Computed values

| Compound | Space group | Case | experimental value | Method | Remark | Result |
|---|---|---|---|---|---|---|
| HfSrSe₆ | - | isolated sheet | - | PET-MAD-S 1.6 (machine-learned potential) | - | lowest optical phonon frequency at Γ (imaginary shown as negative) 33.11 cm⁻¹ |
| hexagonal InTbAs | P6̄m2 | - | - | MACE-MPA-0 (machine-learned potential) | - | lowest optical phonon frequency at Γ (imaginary shown as negative) -30.19 cm⁻¹ |
| trigonal Mo₄SSe₇ | P3m1 | - | - | GFN1-xTB (tight binding) | doubtful | harmonic mean of the directional hole effective masses 2.418 m₀ |
| trigonal V₂W₂Se₃Te₅ | P3m1 | ISPIN = 1 | - | rev-vdW-DF2 | - | lattice constant a 3.461 Å; lattice constant c 26.87 Å; mass per unit volume 8.008 g/cc; nearest-neighbor distance averaged over all atoms 2.616 Å |
| orthorhombic TiPbSe₃ | Amm2 | in the PbTiS₃ lattice | - | PBE | - | nearest-neighbor distance averaged over all atoms 2.464 Å; average Se-site bond length (first coordination sphere) 2.394 Å |
| 2H-AlCuO₂ | P6₃/mmc | - | - | PBEsol | - | lowest optical phonon frequency at Γ (imaginary shown as negative) 74.51 cm⁻¹ |
| La2FeAlO6 | Fm-3m | at 12 GPa | - | LAK | doubtful: the run may have ended in a false, metastable or unconverged electronic or spin state | net magnetic moment μ 0.1 μB per atom |
| 3R-InCuO₂ | - | - | - | PBEsol | - | m_e* 0.51 m₀ |
| hexagonal CdS | P6₃mc | in the HgS lattice | unstrained CdS (P63mc): bulk modulus 60.7 GPa | PBE | - | B_0 45 GPa |
| tetragonal In₂PN | P4̄m2 | - | - | r²SCAN | - | V/N 20 Å3/atom |
| w-BN | - | under biaxial strain of +1.5% in the (101̄0) plane | unstrained BN (wurtzite (B4), P63mc): a = 2.55, c = 4.215 Å (X-ray powder diffraction); unstrained BN (wurtzite, P63mc): density 3.48 g/cm³ (300 K) | PBEsol | - | lattice constant c 4.268 Å; mass per unit volume 3.409 g/cc; nearest-neighbor distance averaged over all atoms 1.561 Å; minimum first-shell coordination distance d_min of N 1.561 Å; longest N bond length in the first coordination shell 1.599 Å; strain component in the direction normal to (101̄0) -0.307 % |
| GeTiO3 | Pm-3m | - | - | LAK | doubtful | harmonic mean of the directional hole effective masses 1.520 m₀ |
| trigonal GeC₅ | P3m1 | - | - | LDA | - | average ε_∞ 7.196; n_∞ (orientational average) 2.683; optical birefringence (extraordinary minus ordinary) 0.024 |
| Co4Ni4Ge3Si5 | Pm | - | - | MACE-MPA-0 (machine-learned potential) | - | B_0 167 GPa |
| orthorhombic NiPdSi₂ | Pmc2₁ | under biaxial strain of +2% in the (100) plane | - | PBEsol | - | longest Ni bond length in the first coordination shell 2.424 Å; strain component in the direction normal to (100) -3.481 % |
| NaKNiF4 | I4mm | -1.2% biaxial strain in the (001) plane | - | PBEsol | - | lattice constant a 3.909 Å; lattice constant c 12.46 Å; mass per unit volume 3.433 g/cc; nearest-neighbor distance averaged over all atoms 2.106 Å; minimum first-shell coordination distance d_min of Na 2.419 Å; longest Na bond length in the first coordination shell 2.771 Å |
| beta-cristobalite SiO₂ | I4̄2d | at p = 5 GPa | SiO2 (phase not stated) at ambient pressure: band gap 9.0 eV (indirect) | HSE06@PBE | - | calculated electronic band gap 8.1 eV |
| rhombohedral ZnGaInO₄ | R3m | -0.5% uniaxial deformation along [112̄0] | ZnGaInO4 (amorphous): density 5.9 g/cm³ (film, X-ray reflectivity) | PBE | - | lattice constant c 26.19 Å; mass per unit volume 6.124 g/cc; nearest-neighbor distance averaged over all atoms 2.011 Å; minimum first-shell coordination distance d_min of In 2.215 Å; longest In bond length in the first coordination shell 2.225 Å; average transverse strain 0.170 % |
| orthorhombic HgPt₃O₆ | Cmmm | - | - | LDA | doubtful: it includes the strain energy of another functional's geometry | ΔE_f -0.8 eV atom⁻¹ |
| trigonal PbGeBr₆ | P312 | - | - | rev-vdW-DF2 | - | ΔE_f -0.8 eV atom⁻¹ |
| trigonal Hg₂SeTe | P3m1 | +2% uniaxial deformation along [112̄0] | - | PBEsol | without LO-TO splitting | highest Γ-point phonon frequency 159 cm⁻¹ |
| monoclinic NbTaO₅ | C2/m | -3.6% uniaxial deformation along [010], cell otherwise fixed | - | r²SCAN | - | m_e* 0.75 m₀ |
| tetragonal TiZrPb₂O₆ | P4/mmm | at p = 6 GPa | - | PBE | - | calculated lowest direct band-gap energy E_dir 1.669 eV |
| orthorhombic Al₃NiRu₂ | Cmmm | under biaxial strain of +1.5% in the (001) plane | - | LDA | - | V/N 13 Å3/atom |